lithium fluoride (LiF) (Fm$\bar{3}$m)
functional: r²SCAN+rVV10
degree of cancellation of the positive thermal expansivity contribution by negative-γ phonon modes at room temperature (r2SCAN meta-GGA): 0.0 %

BeCrBO$_4$ (C2/m)
functional: PBE
enthalpy of formation: -2.20 eV/atom

NaVO$_2$ (Pnma)
functional: r²SCAN+U
maximum magnetic moment on an individual atom: 1.45 μB
J$_s$: 0.00 T
ferromagnetic stabilization energy relative to the lowest competing magnetic order: -51 meV per magnetic atom
lab value: NaVO2 (C2/m): ordered moment 0.98 μB (powder, for V)

Gd$_2$Pd$_2$Pb (P4/mbm)
functional: PBE
computed bandgap: 0.00 eV

CsBaPt$_2$As$_2$ (P$\bar{6}$m2)
functional: r2SCAN
average volume per atom: 28.2 Å^3/atom

Li$_2$NiAlO$_4$ (P2/m)
functional: r²SCAN+U
average volume per atom: 8.2 Å^3/atom

NaMnF$_4$ (P$\bar{1}$)
functional: PBE
density ρ: 2.96 g/cm³
energy relative to the most stable decomposition products: 22 meV atom⁻¹
E$_{coh}$ per atom: 4.19 eV/atom

Mn$_2$IrPt (I4/mmm)
functional: r2SCAN
maximum magnetic moment on an individual atom: 3.78 μB
J$_s$: 0.00 T
Fermi-level spin polarization magnitude: 0.0 %
ferromagnetic stabilization energy relative to the lowest competing magnetic order: -119 meV per magnetic atom

BiB2AsO6 (P21)
functional: HSE06
computed minimum direct energy gap: 5.54 eV
computed band gap in the presence of spin-orbit coupling: 4.97 eV
density ρ: 2.79 g/cm³
energy relative to the most stable decomposition products: 43 meV atom⁻¹

KBiClF6 (Cm), start: HSE06
functional: derived from G₀W₀@HSE06
one-shot GW bandgap correction ΔE$_g$ on top of HSE06: 3.34 eV

Ra$_2$YGaTe$_5$ (P$\bar{1}$)
functional: HSE06
computed bandgap: 1.84 eV

MgCrO$_2$ (P2/c)
functional: r²SCAN+U
enthalpy of formation: -2.40 eV/atom

cesium tetrachlorogallate (CsGaCl$_4$) (I4$_1$/a)
functional: PBE
enthalpy of formation: -1.57 eV/atom

NaH$_2$BS$_3$O$_{12}$ (P1)
functional: r²SCAN+rVV10
total magnetic moment per atom: 0.00 Bohr magnetons per atom

Li$_2$CaAs$_2$ (I4/mmm)
functional: r2SCAN
density ρ: 3.54 g/cm³
energy relative to the most stable decomposition products: 25 meV atom⁻¹
E$_{coh}$ per atom: 3.14 eV/atom
electronic density of states at the Fermi level N(E$_F$): 0.09 per eV per atom

mercuric oxide (HgO) (Ama2)
functional: rev-vdW-DF2
enthalpy of formation: -0.36 eV/atom
lab value: HgO (montroydite (red, orthorhombic), Pnma): formation enthalpy -90.83 kJ/mol (298.15 K)

LiLuSn2N4 (P2/m)
functional: HSE06
computed bandgap: 2.78 eV

Co$_3$As$_2$O$_6$ (I$\bar{4}$3m)
functional: r²SCAN+U
density ρ: 4.19 g/cm³

zinc-blende gallium arsenide
functional: r2SCAN
average volume per atom: 22.7 Å^3/atom
lab value: volume 22.59 Å³/atom (diffraction)

CrVO(PO$_4$) (C2/c)
functional: r²SCAN+U
density ρ: 4.04 g/cm³
energy relative to the most stable decomposition products: -7 meV atom⁻¹

LuYCo$_6$B$_4$ (P6/mmm)
functional: r2SCAN
density ρ: 8.64 g/cm³
energy relative to the most stable decomposition products: 23 meV atom⁻¹
E$_{coh}$ per atom: 5.55 eV/atom
electronic density of states at the Fermi level N(E$_F$): 0.35 per eV per atom

SrNi$_2$ (Fd$\bar{3}$m)
functional: r2SCAN
density ρ: 6.85 g/cm³
energy relative to the most stable decomposition products: 136 meV atom⁻¹
E$_{coh}$ per atom: 3.60 eV/atom
electronic density of states at the Fermi level N(E$_F$): 0.83 per eV per atom

Ba$_4$Mg (I4/mmm)
functional: r2SCAN
density ρ: 3.32 g/cm³
E$_{coh}$ per atom: 1.97 eV/atom

bismuth diselenide (BiSe$_2$) (C2/m)
functional: r²SCAN+rVV10
remark: the crystal is unstable
negative of the reaction energy for O$_2$ uptake: 3.48 eV per molecule